First-principles data

Ti3Co2Au3 in P-62m, at 2 GPa
functional: r²SCAN
lattice constant a: 6.814 Å
lattice constant c: 2.938 Å
density: 11.98 g/cm³
mean distance to the nearest neighbour: 2.569 Å
shortest distance from Co to its first shell of neighbours: 2.515 Å
longest distance from Co to its first shell of neighbours: 2.938 Å

Sc2PdSb3 in P-4m2, +1.5% isotropic strain within the (001) plane
functional: r²SCAN
lattice constant a: 3.983 Å
lattice constant c: 8.743 Å
density: 6.723 g/cm³
mean distance to the nearest neighbour: 2.939 Å
shortest distance from Sb to its first shell of neighbours: 2.817 Å
longest distance from Sb to its first shell of neighbours: 3.514 Å

CaLa2PbO6 in R-3
functional: HSE
lattice constant a: 6.042 Å
lattice constant c: 14.69 Å
density: 6.662 g/cm³
mean distance to the nearest neighbour: 2.218 Å

alpha′-Ag3In
functional: r²SCAN
lattice constant a: 4.191 Å
density: 9.891 g/cm³
mean distance to the nearest neighbour: 2.963 Å
experiment: a = 4.144 Å (diffraction)

InAuAs2 in C2/m, -1.6% isotropic strain within the (001) plane
functional: r²SCAN
lattice constant a: 11.39 Å
lattice constant b: 3.627 Å
lattice constant c: 4.474 Å
density: 8.661 g/cm³
mean distance to the nearest neighbour: 2.580 Å
shortest distance from As to its first shell of neighbours: 2.460 Å

CoPtNiSi3 in Pmm2
functional: r²SCAN
lattice constant a: 3.725 Å
lattice constant b: 3.796 Å
lattice constant c: 5.728 Å
density: 8.139 g/cm³
mean distance to the nearest neighbour: 2.320 Å
shortest distance from Ni to its first shell of neighbours: 2.272 Å

gamma-MoNi3
functional: r²SCAN
lattice constant a: 4.198 Å
lattice constant b: 4.976 Å
lattice constant c: 4.420 Å
density: 9.785 g/cm³
mean distance to the nearest neighbour: 2.481 Å
shortest distance from Mo to another atom: 2.489 Å
experiment: a = 5.06 Å (oP8, on the paper's own axes)

brannerite-type ZnV2O6 in C2/m, +2% uniaxial strain along [001]
functional: r²SCAN
lattice constant a: 9.271 Å
lattice constant b: 3.468 Å
density: 4.347 g/cm³
mean distance to the nearest neighbour: 1.745 Å
shortest distance from O to its first shell of neighbours: 1.672 Å
longest distance from O to its first shell of neighbours: 1.841 Å
experiment: ZnV2O6 (monoclinic ambient phase, C2/m): a = 9.265, b = 3.524, c = 6.589 Å (300 K, powder XRD, on the paper's own axes); unstrained ZnV2O6 (C2): density 4.38 g/cm³ (single crystal, X-ray density)